Simulation summary

Task: estimate the r2SCAN result for ordered Mg1.5Hg0.5Ag [P4/mmm, #123] (remark: doubtful).
Answer: optical constant k at λ = 589 nm 5.189

Task: estimate the PET-OMat-S (machine-learned potential) result for FeRh2In3 [P4/mmm] (remark: not the ground state).
Answer: lowest optical phonon frequency at Γ (imaginary shown as negative) 73.02 cm⁻¹

Task: estimate the r2SCAN+rVV10 result for BaAl2ZrO6 [P2_1/c, #14] (at 2.5 GPa).
Answer: calculated minimum vertical band gap 4.627 eV

Task: estimate the HSE06 result for SrSnSe2 [Pmc2_1, #26].
Answer: calculated minimum vertical band gap 0.563 eV

Q: What does r2SCAN give for LaScOS2 [P4/nmm, #129] (on the lattice of LaScOSe2)?
A: The mean nearest-neighbour (NN) spacing is 2.458 Å and the average distance from the S site to its first coordination shell is 2.762 Å.

Q: What does PBEsol give for Al2Se3S2 [Cm] (remark: without LO-TO splitting)?
A: The highest phonon wavenumber at q = 0 (without LO–TO splitting) is 466 cm⁻¹.

Q: What does SOGGA give for MnCo2Al5 [I4/mmm]?
A: The E_form is -0.38 eV/atom.

Task: estimate the r2SCAN result for fergusonite LuNbO4 [C2/c].
Answer: a-axis lattice constant 7.018 Å, b-axis length 10.85 Å, lattice parameter c 5.058 Å, D_calc 7.712 g/cc, mean nearest-neighbour (NN) spacing 1.947 Å and angle β between the conventional lattice vectors a and c 132.1 deg
Experiment gives it a = 6.981, b = 10.827, c = 5.041 Å (single crystal, single-crystal X-ray diffraction, on the paper's own axes).

Q: What does r2SCAN give for Pb2Sn2S3Te [Cm, #8]?
A: The volume is 28.0 Å^3/atom.

Q: What does PBEsol give for Ba2SnWS6 [Pmn2_1, #31]?
A: The volume is 24.8 Å^3/atom.

Q: What does MACE-MPA-0+D3(BJ) (machine-learned potential) give for zirconium pentatelluride [Cmcm, #63] (-3% biaxial strain in the (001) plane, other dimensions held)?
A: The E(ε) − E(0) is 11.76 meV per atom and the mean biaxial stress (tension positive) is -1.993 GPa.

Task: estimate the PET-OMat-S (machine-learned potential) result for Mg2VO3 [P-3m1] (remark: doubtful: it relaxed to a cell whose proportions differ from the given one's by over 8%).
Answer: volume 10.1 Å^3/atom

Task: estimate the r2SCAN result for CsBrF2 [R-3m, #166].
Answer: calculated bandgap energy 3.65 eV

Task: estimate the EAM (force field) result for purple plague (gold dialuminide).
Answer: volume 19.9 Å^3/atom
Experiment gives it a volume of 18.00 Å³/atom (diffraction).

Q: What does SevenNet-l3i5 (machine-learned potential) give for CoAgCu6 [P2/m, #10]?
A: The polycrystalline shear modulus in the Voigt-Reuss-Hill approximation is 41.01 GPa, the isotropic Young's modulus in the Voigt–Reuss–Hill (VRH) scheme is 113.1 GPa, the ν (Hill average) is 0.379, the polycrystalline longitudinal sound velocity is 4.816 km s⁻¹, the transverse sound velocity vt of the polycrystalline aggregate is 2.127 km s⁻¹ and the Debye temperature ΘD from the average sound velocity is 307.6 K.

Q: What does r2SCAN give for CaSc2Pt3 [P4/mmm, #123] (-3% uniaxial strain along [001])?
A: The average strain perpendicular to the loading direction is 0.933 %.

Q: What does GLLB-SC give for BaSrZrTiO6 [F-43m] (+3% uniaxial strain along [001]) (remark: doubtful)?
A: The harmonic mean of the directional hole effective masses is 1.693 m₀.

Q: What does TM give for YZr2Au4Zn [R-3m, #166] (remark: doubtful: it includes the strain energy of another functional's geometry)?
A: The E_form is -0.45 eV/atom.

Q: What does HSE06 give for UMn2Ge2 [I4/mmm] (+3.6% biaxial strain in the (001) plane) (remark: doubtful)?
A: The E(ε) − E(0) is 20.15 meV per atom and the mean biaxial stress (tension positive) is 4.176 GPa.

Task: estimate the PET-OMat-S (machine-learned potential) result for La2Pd4Pt2Si [C2/m, #12].
Answer: E_form -0.91 eV/atom

Task: estimate the PBEsol result for CoAu2Ga2 [P3m1, #156].
Answer: magnetic moment per atom 0.14 μB/atom

Task: estimate the r2SCAN+rVV10 result for chromium thiochloride [P3m1, #156].
Answer: largest local spin magnetic moment μ_spin 3.086 μB

Task: estimate the BLYP result for BaCo6As2 [P4/mmm].
Answer: magnetic moment per atom 1.05 μB/atom

Q: What does r2SCAN give for Ru5Au [P4/mmm, #123] (on the lattice of Pt5Au)?
A: The elastic stiffness coefficient c33 is 197.3 GPa, the elastic stiffness coefficient c44 is 62.32 GPa, the ν (Hill average) is 0.264, the polycrystalline longitudinal sound velocity is 4.482 km s⁻¹, the transverse sound velocity vt of the polycrystalline aggregate is 2.538 km s⁻¹ and the Debye temperature ΘD from the average sound velocity is 336.0 K.